First-principles data

crystal  space group  system  expt.  theory  remark  result
TaNb2WO8 (tantalum niobium tungsten oxide)  P-1  -  -  DFT-PBE  -  volume 11.8 Å³/atom
beta-ZrSi  Cmcm  -  -  DFT-PBE  -  density of states within about 0.4 eV of the Fermi level 0.336 states/eV per atom
ordered Mg0.5Zn0.5WO4  P2  -  -  DFT-PBE  -  lattice constant a 4.738 Å; lattice constant b 5.785 Å; lattice constant c 4.967 Å
reidite (zirconium silicate)  I41/a  (001) surface plane, d_slab = 10.6 Å  bulk ZrSiO4 (amorphous): band gap = 6.0 eV  RPBE  -  calculated band gap 3.78 eV
molybdenum mononitride  P63/mmc  -  MoN (P63mc): volume = 10.01 Å³/atom (diffraction)  DFT-PBEsol  -  volume 9.8 Å³/atom
Cd3Zn3S4Se2  P3m1  V_Se^{0} center (next to 3 Cd and 1 Zn), 36 atoms per supercell  -  HSE06@PBE  -  calculated widest gap near the Fermi level 1.822 eV; calculated gap between filled and empty levels 1.822 eV
ordered WGe0.5Si1.5  Cmmm  Ge_Si^{0} center (next to 1 Ge, 4 Si and 5 W), 24 atoms per supercell  -  r2SCAN+D3(BJ)+SOC  -  density of states within about 0.4 eV of the Fermi level 0.136 states/eV per atom
Ti2InN  P63/mmc  neutral In-on-Ti antisite, 32-atom cell  -  DFT-PBE  -  density of states within about 0.4 eV of the Fermi level 0.483 states/eV per atom
MnNbC2 (manganese niobium carbide)  P63/mmc  (10-10) surface plane, d_slab = 7.3 Å  -  DFT-PBEsol  doubtful  surface energy 2.28 J/m2
In2GaSbAs2  P3m1  -  -  HSE06+D3(BJ)-ATM  -  calculated gap between filled and empty levels 0.000 eV
FeCoB2 (iron cobalt boride)  Pmn21  (100) surface plane, d_slab = 6.0 Å  -  DFT-PBEsol  -  density of states within about 0.2 eV of the Fermi level 0.643 states/eV per atom; spin polarisation near the Fermi level -58.52 %; largest spin moment on one atom 1.782 μB
(110)-oriented silicon-III surface  -  slab thickness 9.3 Å, H-passivated  -  rSCAN  -  ionization potential 4.72 eV